Calculated properties

crystal; space group; system; method; remark; result; expt.
rhombohedral KNbO3; #160; -; PBEsol; without LO-TO splitting; maximum zone-center phonon frequency (no LO-TO splitting) 568 cm^-1; highest zone-centre phonon 600 cm⁻¹ (A1(TO) frequency)
Ta2Ti2W; #107; -; r2SCAN; -; calculated band-gap energy 0.00 eV; -
MoRuV2; #225; -; PET-OMAD-S (machine-learned potential); -; K0 239 GPa; -
ordered Zr0.5Ti0.5Br4; #3; fixed HfZrBr8 cell; MACE-MPA-0+D3(BJ) (machine-learned potential); -; minimum optical phonon frequency ω_min at the Γ point (imaginary modes negative) 27.72 cm^-1; -
Heusler Co2FeGa; -; -; r²SCAN+SOC; -; "density of electronic states g(E) within roughly 0.2 eV on either side of the Fermi level 0.398 states/eV per atom; maximum local spin moment 2.921 μB; magnitude of the largest atomic orbital magnetic moment 0.041 μB"; -
GaAlBAs3; P3m1; at 2.5 GPa; r2SCAN; -; calculated minimum direct band gap 0.611 eV; -
CaAgSeCl; R-3m; -1.5% biaxial strain in the (0001) plane; r²SCAN+D3(BJ); without LO-TO splitting; maximum zone-center phonon frequency (no LO-TO splitting) 269 cm^-1; -
Al2Co2Ni; #160; -; PET-OMat-S (machine-learned potential); -; "G_Hill 63.99 GPa; modulus of elasticity (Hill average) 169.1 GPa; elastic stiffness coefficient c11 289.6 GPa; elastic stiffness coefficient c12 105.0 GPa; elastic stiffness coefficient c13 81.78 GPa; elastic stiffness coefficient c33 302.3 GPa"; -
CdPb2SnTe4; #160; +1% strain applied along the [0001] axis; PBEsol; without LO-TO splitting; maximum zone-center phonon frequency (no LO-TO splitting) 129 cm^-1; -
RuTi3; #71; +1% biaxial strain parallel to (001); HSE06; -; calculated band-gap energy 0.00 eV; -
Br6GeRbSb; #149; -; LDA; doubtful; directional harmonic mean hole mass ⟨1/mh*⟩⁻¹ 4.776 m0; -
Rh7Ti; #225; (001) in-plane biaxial strain of +3%, no out-of-plane cell relaxation; WC; -; density of electronic states g(E) within roughly 0.2 eV on either side of the Fermi level 0.997 states/eV per atom; -
BaPt4Mg; F-43m; -; PET-OMat-S (machine-learned potential); -; minimum optical phonon frequency ω_min at the Γ point (imaginary modes negative) 62.74 cm^-1; -
CoPt5; #123; -; PBEsol; -; E_f -0.04 eV/atom; -
AgCuIr2; #123; -; PBEsol; -; room-temperature resistivity 20.3 μΩ-cm; -
CoGeNiSi; #26; -; PBEsol; -; minimum optical phonon frequency ω_min at the Γ point (imaginary modes negative) 128.8 cm^-1; -
AlNbO4; I41md; -; PET-MAD-S 1.6 (machine-learned potential); -; "elastic stiffness coefficient c44 116.5 GPa; νH 0.281; vL (polycrystal) 8.699 km/s; aggregate shear-wave velocity VS 4.800 km/s; Debye temperature from elastic constants 731.4 K"; -
VS2IBr; P-1; -; rVV10; -; "G_Hill 12.98 GPa; modulus of elasticity (Hill average) 33.33 GPa; νH 0.283"; -
AuHf2Rh; #123; fixed Hf2RhZn cell; HISS; -; "density of electronic states g(E) within roughly 0.2 eV on either side of the Fermi level 0.645 states/eV per atom; ⟨vF⟩ 6.121 10⁵ m/s"; -
Ca2MnO3; #164; -; LDA; -; electron effective mass m* 0.73 m0; -
pyrite-type P2Pt; -; -; HSE06; -; V/N 15.4 Å3/atom; volume 15.40 Å³/atom (diffraction)
AsPSiZn; #24; -; r2SCAN; -; V/N 20.1 Å3/atom; -
Al2LaY; #123; -; PBEsol; -; "ab-plane ρ × λ 21.47 10⁻¹⁶ Ω m²; ρ0λ along c 27.26 10⁻¹⁶ Ω m²; νH 0.257"; -
zincblende BeO; -; -1.5% biaxial strain parallel to (001); DD-r²SCANH; -; calculated band-gap energy 10.53 eV; unstrained BeO (wurtzite, P63mc): band gap 10.6 eV